Crystal & Space group & Case & Theory & Remark & Top optical phonon [cm⁻¹] & observed \\
\hline
zincblende InSb & F-43m & - & WC & without LO-TO splitting & 179 & highest zone-centre phonon = 179.5 cm⁻¹ (300 K, THz-TDS and far-FTIR reflectivity) \\
Li$_{5}$AgTe$_{3}$ & P-62m & - & PET-OMAD-S (machine-learned potential) & without LO-TO splitting & 424 & - \\
BaSrW$_{2}$O$_{6}$ & Fm-3m & - & PET-OMat-S (machine-learned potential) & without LO-TO splitting & 606 & - \\
B2 RuAl & - & pressurized to 6 GPa & PBE & without LO-TO splitting & 326 & - \\
BaCdMoWO8 & I-4 & - & PET-OMAD-S (machine-learned potential) & without LO-TO splitting & 879 & - \\
Ru$_{2}$Co$_{3}$Si$_{10}$ & R-3m & - & PET-OMat-S (machine-learned potential) & without LO-TO splitting & 362 & - \\
Sc$_{4}$InGaN$_{6}$ & Cm & - & PET-OMAD-S (machine-learned potential) & without LO-TO splitting & 635 & - \\
InGaAs$_{2}$ & P3m1 & -0.8% equibiaxial strain in (0001) & r2SCAN & without LO-TO splitting & 262 & - \\
CoNiSi$_{4}$ & P4/mmm & - & LDA & without LO-TO splitting & 446 & - \\
WMo3S8 & Imm2 & - & PET-OMat-S+D3(BJ) (machine-learned potential) & without LO-TO splitting & 461 & - \\
AgTlSe$_{2}$ & P3m1 & - & PBE & without LO-TO splitting & 159 & - \\
BaSi$_{2}$ & P6/mmm & - & PBE & without LO-TO splitting & 384 & BaSi2 (orthorhombic, Pnma): highest zone-centre phonon = 486 cm⁻¹ (film, Raman microscopy) \\
2H-AlP & - & - & PBE & without LO-TO splitting & 425 & - \\
NaCaBO$_{3}$ & C2/c & - & SevenNet-l3i5+D3(BJ) (machine-learned potential) & without LO-TO splitting & 1221 & - \\
GeSi2O6 & C2 & +4.5% shear strain between [010] and [100] & PBEsol & without LO-TO splitting & 1091 & - \\
ScInN$_{2}$ & P4/mmm & uniaxial [110] strain of -1% & PW91 & without LO-TO splitting & 489 & - \\